When orthorhombic Nb<sub>3</sub>Sc<sub>6</sub>LiNa<sub>2</sub>N<sub>12</sub> (Fmm2) is calculated with r²SCAN, the volume is 11.3 Å³ per atom.
We ran EAM (force field) on orthorhombic NiPt<sub>3</sub>Co<sub>4</sub> (Immm) and found that its volume is 12.3 Å³ per atom.
We ran PET-OMat-S (machine-learned potential) on tetragonal Zn<sub>2</sub>NiFe (P4/mmm) and found that its volume is 12.4 Å³ per atom.
When tetragonal Ir<sub>5</sub>WV<sub>4</sub> (P4/mmm) is calculated with PET-OMat-S (machine-learned potential), the volume is 14.2 Å³ per atom.
We ran MACE-MPA-0+D3(BJ) (machine-learned potential) on monoclinic PtSnHfSe<sub>6</sub> (Cm) and found that its volume is 23.6 Å³ per atom.
We ran PBEsol on orthorhombic Ag<sub>4</sub>ScY (Cmmm) and found that its volume is 19.3 Å³ per atom.
When monoclinic RhNiTa (C2) is calculated with r²SCAN (remark: doubtful), the volume is 14.1 Å³ per atom.
We ran HSE06 on K$_2$PbSnGeSe$_4$ (Cm, monoclinic) and found that its volume is 30.1 Å³ per atom.
When tetragonal Ir<sub>4</sub>Fe<sub>5</sub> (I4/mmm) is calculated with PBEsol, the volume is 12.2 Å³ per atom.
We ran MACE-MPA-0 (machine-learned potential) on trigonal AlRe<sub>8</sub>TiZr<sub>2</sub> (P3m1) and found that its volume is 16.8 Å³ per atom.
When orthorhombic ordered PbSnSe<sub>0.5</sub>S<sub>0.5</sub>Te (Pmm2) is calculated with PET-OMAD-S (machine-learned potential), the volume is 29.4 Å³ per atom.
We ran PBEsol on monoclinic SnSe<sub>3</sub> (P2<sub>1</sub>/m) and found that its volume is 26.4 Å³ per atom.
When monoclinic ordered In<sub>0.6</sub>Ga<sub>0.4</sub>Te (C2/m) is calculated with PBEsol, the volume is 27.3 Å³ per atom.
We ran PBEsol on Na4CdHgSn2Se8 (P-42m) and found that its volume is 24.7 Å³ per atom.
We ran MACE-MPA-0 (machine-learned potential) on W2C (P-31m) and found that its volume is 12.7 Å³ per atom.
We ran r2SCAN+rVV10+SOC on orthorhombic Mo<sub>2</sub>W<sub>3</sub>V<sub>3</sub> (Immm) and found that its volume is 14.6 Å³ per atom.
When tetragonal Ni<sub>5</sub>Fe<sub>4</sub> (I4/mmm) is calculated with EAM (force field), the volume is 10.5 Å³ per atom.
We ran PET-OMAD-S (machine-learned potential) on monoclinic Cu<sub>4</sub>MgCaSr<sub>2</sub>P<sub>4</sub> (C2/m) and found that its volume is 18.2 Å³ per atom.
We ran PET-OMat-S (machine-learned potential) on rhombohedral RuOsK<sub>2</sub>O<sub>6</sub> (R-3m) and found that its volume is 12.1 Å³ per atom.
When tetragonal ordered Ba<sub>0.5</sub>Sr<sub>0.5</sub> (I4<sub>1</sub>/amd) is calculated with PBEsol, the volume is 54.5 Å³ per atom.
When monoclinic CuPS<sub>3</sub> (C2/m) is calculated with HSE06, the volume is 22.2 Å³ per atom.
We ran r²SCAN on Ag2PbMnCl6 (R-3) and found that its volume is 26.0 Å³ per atom.
We ran r²SCAN on Hf2Ni2GaSb (I-42d) and found that its volume is 17.6 Å³ per atom.
When hexagonal Co<sub>6</sub>TiSi<sub>6</sub> (P6/mmm) is calculated with PBEsol, the volume is 11.4 Å³ per atom.
When calcite-type InBO3 (R-3c) is calculated with r²SCAN, the volume is 10.5 Å³ per atom. As measured, it has a volume of 10.36 Å³/atom (296 K, diffraction).
When tetragonal BiSnAg (I4mm) is calculated with PET-OMat-S (machine-learned potential), the volume is 25.9 Å³ per atom.
When rhombohedral Al<sub>2</sub>Ga<sub>3</sub>N<sub>3</sub>P<sub>2</sub> (R3m) is calculated with PBEsol, the volume is 14.4 Å³ per atom.
We ran rVV10 on monoclinic Pt<sub>4</sub>HfS<sub>4</sub>Se<sub>6</sub> (C2/m) and found that its volume is 21.7 Å³ per atom.
We ran PBEsol on trigonal AlInBP<sub>3</sub> (P3m1) and found that its volume is 18.9 Å³ per atom.
We ran HSE06 on tetragonal SnGeC<sub>5</sub>Si (I-4) and found that its volume is 10.5 Å³ per atom.
We ran HSE06 on orthorhombic Cd<sub>3</sub>PbSSe<sub>3</sub> (Pmm2) and found that its volume is 30.5 Å³ per atom.
When triclinic SnGa<sub>2</sub>Pt<sub>2</sub>Y<sub>2</sub> (P1) is calculated with r²SCAN, the volume is 20.1 Å³ per atom.